Compound & Space group & Functional & Compression modulus [GPa] & observed \\
\hline
Fe3Pt2 & P4/mmm & SevenNet-l3i5 (machine-learned potential) & 76 & - \\
PdSb & Fm-3m & PBE & 99 & - \\
α-Zr & P63/mmc & CHGNet 0.3.0 (machine-learned potential) & 94 & bulk modulus = 95.3 GPa (hcp, 298 K, self-consistent average of single-crystal elastic constants) \\
Ag4InBi & R3 & PET-OMat-S (machine-learned potential) & 61 & - \\
LaYAl2O6 & P4/mmm & PBEsol & 212 & - \\
cubic perovskite KPbBr3 & Pm-3m & PBEsol & 22 & - \\
PbIn2O4 & Ama2 & MACE-MPA-0 (machine-learned potential) & 33 & - \\
GeSn2N4 & Pm & MACE-MPA-0 (machine-learned potential) & 130 & - \\
In2GeSiO7 & Cm & SevenNet-0 (machine-learned potential) & 134 & - \\
W7Co & Im-3m & PET-OMat-S (machine-learned potential) & 274 & - \\
RuCo3GeSi3 & R3 & PET-OMat-S (machine-learned potential) & 196 & - \\
ZrW2TiSi4 & Pmm2 & PET-OMat-S (machine-learned potential) & 156 & - \\
Hg2Zn5STe6 & R3m & Stillinger-Weber (force field) & 52 & - \\
Ag3Cl2Br & I4/mmm & GFN1-xTB (tight binding) & 58 & - \\
LiCaAlAs2 & Pmmm & PET-OMat-S (machine-learned potential) & 35 & - \\
ScInAlN3 & P3m1 & PET-OMat-S (machine-learned potential) & 192 & - \\
CdZn2SeTe2 & P3m1 & Stillinger-Weber (force field) & 55 & - \\
FeCoNi & Amm2 & MACE-MPA-0 (machine-learned potential) & 177 & FeCoNi (alloy, Fm-3m): bulk modulus = 177 GPa (from single-crystal sound velocities) \\
LuIn3 & Pm-3m & r²SCAN & 62 & - \\
cubic fluorite SnO2 & - & SevenNet-0 (machine-learned potential) & 194 & SnO2 (P42/mnm): bulk modulus = 205 GPa \\
PbTiCl6 & R3 & PET-OMat-S+D3(BJ) (machine-learned potential) & 13 & - \\
WSe3 & P-1 & PBEsol & 62 & - \\
Ca3SbN & Pm-3m & SevenNet-l3i5 (machine-learned potential) & 53 & - \\
MoNb2CN2 & P-6m2 & MACE-MPA-0 (machine-learned potential) & 325 & - \\